How well do first-principles methods describe ilmenite-type LiAsO3?

### Lattice constant c
| source | value | notes |
|---|---|---|
| lab | 14.21 Å | diffraction |
| GGA-PBE | 14.49 Å | calculated |
| r²SCAN | 14.12 Å | calculated |
| GGA-PBEsol | 14.22 Å | calculated |
| DFT-LDA | 13.89 Å | calculated |

### Lattice constant a
| source | value | notes |
|---|---|---|
| lab | 4.808 Å | diffraction |
| DFT-LDA | 4.805 Å | calculated |
| GGA-PBEsol | 4.846 Å | calculated |
| GGA-PBE | 4.894 Å | calculated |
| r²SCAN | 4.816 Å | calculated |

### Volume
| source | value | notes |
|---|---|---|
| lab | 9.48 Å³/atom | diffraction |
| r²SCAN | 9.49 Å³/atom | calculated |
| r2SCAN+rVV10 | 9.35 Å³/atom | calculated |
| SevenNet-l3i5 (machine-learned potential) | 10.01 Å³/atom | calculated |
| the RPA on the volume (on PBEsol's orbitals) | 9.53 Å³/atom | calculated |
| AFQMC on the volume (with the RPA's size correction and r2SCAN's curve) | 9.42 Å³/atom | calculated |
| PET-OMAD-S (machine-learned potential) | 9.779 Å³/atom | calculated |
| CHGNet 0.3.0 (machine-learned potential) | 10.09 Å³/atom | calculated |
| DFT-LDA | 9.33 Å³/atom | calculated |
| GGA-PBEsol | 9.643 Å³/atom | calculated |
| HSE | 9.52 Å³/atom | calculated |
| HSE06+D3 | 9.1 Å³/atom | calculated |
| SCAN | 9.424 Å³/atom | calculated |
| vdW-DF-cx | 9.892 Å³/atom | calculated |
| GGA-PBE | 10 Å³/atom | calculated |